Calculated properties

1. cubic Pd₇Te (331) surface (space group Fm3̄m): r2SCAN meta-GGA specific surface energy 1.35 J/m2
2. CdAlSbTe (space group Pmn21): r2SCAN+rVV10 (remark: no self-trapped carrier was found) stabilisation energy of the self-trapped hole relative to the delocalised hole 0.00 eV
3. ErGaF6 (space group Fm-3m), (100) surface: band alignment in G0W0 (on r2SCAN's bands) (remark: about 1.3 eV less on a face of like energy; 4f levels left out) G₀W₀ ionisation potential (IP) 14.53 eV, G0W0 electron affinity of the most stable surface 2.94 eV
4. orthorhombic ScGe₃ (151) surface (space group Cmcm): r2SCAN+rVV10 work function φ 4.49 eV
5. monoclinic Al₁₁AgMg₁₇ (110) surface (space group Cm): r2SCAN meta-GGA (remark: on the Mg2AgAl side of (110), next to Mg) r2SCAN activation energy for dissociation of adsorbed NH₃ 1.31 eV, r²SCAN barrier height Eb for dissociative chemisorption of gaseous NH₃ 0.41 eV, r2SCAN dissociative adsorption energy of NH₃ (adjacent fragments) -1.46 eV, ETS for NH₃ dissociation in r2SCAN 0.406 eV
6. monoclinic Ni(NO₃)₂·2H₂O (100) surface (space group P2₁/c): r2SCAN+U+rVV10 specific surface energy 0.27 J/m2
7. monoclinic ScSrF₅ (111̄) surface (space group C2/c): r2SCAN meta-GGA specific surface energy 0.55 J/m2
8. tetragonal ordered Mg₀.₂₅Zn₀.₇₅Te (space group I4̄2m): HSE06 hybrid DFT theoretical E_gap 2.39 eV; vs measured: Mg0.25Zn0.75Te (alloy, F-43m): band gap = 2.4 eV (UV-vis-NIR transmittance)
9. rhombohedral GaCu₂Ba (0001) surface (space group R3̄m): r2SCAN meta-GGA specific surface energy 0.76 J/m2
10. Zr2Fe3Si (space group Cmcm): r2SCAN meta-GGA theoretical E_gap 0.00 eV
11. orthorhombic PbCaO₃ (space group Pnma): r2SCAN+rVV10 E_form -2.01 eV atom⁻¹
12. orthorhombic CaLiAs (space group Pnma): HSE06 hybrid DFT theoretical direct band gap 1.80 eV
13. orthorhombic AuYBaSe₃ (space group Cmcm): HSE06 hybrid DFT net spin moment 0.00 μB/atom
14. zircon-type CrLuO₄: r2SCANh maximum local magnetic moment 0.79 Bohr magnetons, saturation magnetic polarisation Js 0.15 T, magnetic energy difference ΔE = E_other − EFM (lowest-energy other order) 3 meV per magnetic atom
15. inverse spinel TiMg₂O₄ (space group Imma): r2SCAN meta-GGA E_form -3.14 eV atom⁻¹; vs measured: TiMg2O4 (Fd-3m): formation enthalpy = -2164 kJ/mol (298 K)
16. triclinic VMo₇P₁₆O₅₆ (space group P1̄): r2SCAN+U modulus of elasticity in shear 48 GPa, elastic modulus 114 GPa